Calculated properties

Formula; Symmetry; System; Method; Remark; Result; expt.
RbCl; Pm-3m; -; r2SCAN+rVV10; without LO-TO splitting; ω_max(Γ) 116 cm^-1; RbCl (Fm-3m): highest zone-centre phonon = 118 cm⁻¹ (film, far-infrared transmission)
CaPd₂Ge₂; I4/mmm; wavelength: 633, thickness: 10; GGA-PBEsol; -; "mean absorption cross section per unit volume of a small sphere in water at wavelengths from 400 to 700 nm 27.3 μm² per μm³; mean absorption cross section per unit volume of a small sphere in water at wavelengths from 700 to 1350 nm 6.8 μm² per μm³; imaginary part of the interband dielectric function averaged over 800–2500 nm 25.3"; -